valentinite (O3Sb2), (001) slab, 5.4-Å-thick slab
functional: GGA-PBEsol
ionization potential: 6.06 eV

NbSSe (space group R3m), 2D slab, 2 ML
functional: GGA-PBE
density of states within about 0.2 eV of the Fermi level: 0.889 states/eV per atom

LiSb (space group P4/mmm), neutral H interstitial, 32-atom cell
functional: r²SCAN
remark: doubtful
density of states within about 0.4 eV of the Fermi level: 0.298 states/eV per atom

Cu2IN2Sc(11-20) (space group P-6m2), 4.8-Å-thick slab
functional: PET-MAD-S 1.6 (machine-learned potential)
surface energy: 0.68 J/m²

C2ScTa (space group R-3m), neutral B interstitial defect, supercell size: 28 atoms
functional: r²SCAN
density of states within about 0.4 eV of the Fermi level: 0.180 states/eV per atom

AlCuNi(010) (space group Imm2), 5.0-Å-thick slab
functional: r²SCAN
work function: 4.43 eV

NiPS (space group P213), Br substituting for S, 1 in 8
functional: TPSS
density of states within about 0.4 eV of the Fermi level: 0.500 states/eV per atom

NaCrSe2 (space group R-3m), (11-20) surface, 7.4 Å film
functional: HSE
net moment: 0.75 μB per atom

Mo3NbS5Se3 (space group P3m1), neutral Se vacancy (site 1 of 3), supercell size: 36 atoms
functional: SCAN
density of states within about 0.4 eV of the Fermi level: 0.226 states/eV per atom

K2S3 (space group Cmc21)
functional: GGA-PBEsol
lattice constant a: 7.164 Å
lattice constant b: 10.00 Å
lattice constant c: 7.285 Å
density: 2.219 g/cm³
mean distance to the nearest neighbour: 2.507 Å
mean distance from S to its nearest neighbour: 2.098 Å
expt.: a = 7.309, b = 9.914, c = 7.473 Å (diffraction, on the paper's own axes), density = 2.102 g/cm³

Li3BN2 (space group P42/mnm)
functional: r²SCAN
lattice constant a: 4.626 Å
lattice constant c: 5.147 Å
expt.: a = 4.644, c = 5.259 Å (diffraction)

Al2InP3(100) (space group I-4m2), 4.0-Å-thick slab
functional: GGA-PBEsol
ionization potential: 5.65 eV